First-principles data

With GGA-PBEsol, we obtain for NbIrSi in Pnma, No. 62 an average DOS within approximately ±0.4 eV of the Fermi level of 0.394 states/eV per atom.

Calculations on Ca3PbI8 in P-3m1, No. 164 with r2SCAN+rVV10 yield a ΔHf of -1.8 eV per atom.

Experiment gives PbI2 (hexagonal, P-3m1) a band gap of 2.32 eV (298 K). Calculations on PbI2 in P42/mnm, No. 136 with HSE06@PBE yield a calculated band-gap energy of 2.5 eV.

Calculations on LaCo4Zn in P-6m2, No. 187 with GGA-PBEsol yield a length of lattice vector a of 5.035 Å, a lattice constant c of 3.898 Å, a ρ of 8.538 g/cm3, an average nearest-neighbor distance ⟨dNN⟩ of 2.502 Å and an average distance from Co to its 6 nearest neighbors of 2.436 Å.

Calculations on a neutral iron-site vacancy in TaFe2 in Fd-3m, No. 227 (24-atom cell, Fe-rich) with GGA-PBEsol yield an E_f of 2.5 eV.

Calculations on GaAlSb2 in R3m with GGA-PBEsol yield a calculated band-gap energy of 0.3 eV.

With HSE06 hybrid DFT, we obtain for a free-standing 2D crystal of MoSSe a calculated largest Eg near the Fermi energy of 2.268 eV and a calculated ε(lowest unoccupied) − ε(highest occupied) of 2.268 eV.

With GGA-PBE, we obtain for a neutral H interstitial in LaSb2 in Cmce (24-atom cell) (remark: doubtful) an average DOS within approximately ±0.4 eV of the Fermi level of 0.339 states/eV per atom.

With DFT-LDA, we obtain for the ordered PtGe0.5Si0.5 (100) surface in Pmma, No. 51 (9.9 Å film) a work function φ of 5.1 eV.

With MACE-MPA-0 (machine-learned potential), we obtain for the rock-salt ScP (001) surface (15.9 Å film) a surface energy γ of 0.9 J m-2.

Calculations on SnSi3Ge2N8 in Pm with PET-OMat-S+D3(BJ) (machine-learned potential) yield a polycrystalline shear modulus in the Voigt-Reuss-Hill approximation of 77.63 GPa, a Hill Young's modulus EH of 198.7 GPa, a Γ-point frequency of the computational cell's topmost phonon branch of 1017 cm-1, an alloy formation enthalpy from the Pm parent compounds SnGe5N8 and SnSi5N8 of 10.64 meV atom⁻¹, a polycrystalline Poisson's ratio ν (Hill average) of 0.280 and an empirically predicted hardness HV of 11.72 GPa.

Calculations on a (100) film of MnP (about 8 Å thick) with HSE06 hybrid DFT yield a total magnetic moment per atom of 1.5 μB per atom.

With HSE06@PBE, we obtain for ordered CdSe0.75S0.25 in P-43m, No. 215 a calculated band-gap energy of 1.5 eV.

Experimentally, LiCl (Fm-3m) has a volume of 17.00 Å³/atom (diffraction). Calculations on rock-salt LiCl in Fm-3m with PET-MAD-S 1.6 (machine-learned potential) yield a V/N of 17 Å^3/atom.

Calculations on a free-standing 2D crystal of MnZnCl4 in C2/m, No. 12 (1 layer) with rVV10 yield an average nearest-neighbor distance ⟨dNN⟩ of 2.514 Å, a z_max − z_min of the atomic positions of 2.809 Å, a length of lattice vector a of 3.643 Å and a lattice constant b of 6.326 Å.

Experimentally, ZrO2 (tetragonal, P42/nmc) has a mean surface energy of 0.9 J/m² (powder, nanostructure, surface enthalpy, nanocrystalline, area from XRD crystallite size, oxide melt solution calorimetry). Calculations on the tetragonal ZrO2 (100) surface (8.9 Å film) with MACE-MPA-0 (machine-learned potential) yield a surface energy γ of 1.3 J m-2.

Calculations on a neutral Al vacancy (site 1 of 8) in Ti3MoAl8 in Imm2 (24-atom cell) with vdW-DF-cx yield an average DOS within approximately ±0.4 eV of the Fermi level of 0.535 states/eV per atom.

Calculations on Al6P4SbAs in Cm, No. 8 with r2SCAN meta-GGA (remark: doubtful: it includes the strain energy of another functional's geometry) yield an alloy formation enthalpy from the Imm2 parent compounds Al3P2As and Al3P2Sb of 6.427 meV atom⁻¹.

Calculations on Cl substituting for O (site 5 of 5) in NbVO5 in Cc (1 in 20) with GGA-PBEsol yield a length of lattice vector a of 12.63 Å, a lattice constant b of 4.795 Å, a lattice constant c of 5.516 Å, an average nearest-neighbor distance at the 2-coordinate dopant site of 2.376 Å and a relative variation of the volume per atom of 3.988 %.

With r2SCAN meta-GGA, we obtain for the CsCl-type CoFe (110) surface (10.0 Å film) a work function φ of 4.9 eV.

Calculations on Nb2Mo2Se3S3 in Pm, No. 6 with LAK yield a calculated band-gap energy of 0.0 eV.

With GGA-PBEsol, we obtain for the SnGeSSe (11-20) surface in R3m, No. 160 (4.0 Å film) an ionization potential (IP) of 4.9 eV.

Calculations on the fct CoPt (110) surface (5.6 Å film) with CHGNet 0.3.0 (machine-learned potential) yield a surface energy γ of 1.4 J m-2.

With GGA-PBEsol, we obtain for the LiGaO2 (001) surface in I41/amd, No. 141 (8.5 Å film) an average nearest-neighbor distance ⟨dNN⟩ of 1.974 Å, a slab thickness between the outermost nuclei of 6.821 Å and a shortest interatomic distance of 1.913 Å.